First-principles data

rock-salt NaCl / PBE+D3(BJ) / V/N: 22 Å3/atom; vs experimental value: volume = 22.19 Å³/atom (diffraction)